UB₄ (space group P4/mbm, no. 127) by DFT (r2SCAN) => ρ 9.25 g/cm³, energy above the convex hull of competing phases -111 meV per atom, cohesive energy Ec 6.61 eV per atom, DOS(EF) 0.11 per eV per atom [measured: density = 9.3 g/cm³ (tetragonal), cohesive energy = 6.36 eV per atom (tetragonal, atomization energy from thermochemical data at 298 K)]
SrSm2BeO5 (space group I4/mcm) by the Hubbard-I limit (on PBEsol, with multiplets scaled to measurement) => Hubbard-I f-ion valence 3, energy to transfer an electron from the valence band to the f shell (Hubbard-I) 4.1 eV
RbTlRe₂O₈ (space group I4̄, no. 82) by r²SCAN+rVV10 => bulk modulus B0 29 GPa
Li3V2O5 (space group P-1) by DFT (r2SCAN) => V/N 8 Å^3/atom
Ti₃HgO (space group Pm3̄m, no. 221) by DFT (PBEsol) => ρ 8.55 g/cm³, DOS(EF) 1.22 per eV per atom
CsFeO₂ (space group Cmce, no. 64) by DFT (PBE) => net magnetization 0.0 μ_B/atom
KCuThS₃ (space group Cmcm, no. 63) by DFT (r2SCAN) => ρ 4.75 g/cm³, energy above the convex hull of competing phases -28 meV per atom, cohesive energy Ec 4.94 eV per atom
NaCoH₃ (space group Pm3̄m, no. 221) by DFT (PBE) => ρ 3.70 g/cm³, cohesive energy Ec 2.65 eV per atom, DOS(EF) 0.26 per eV per atom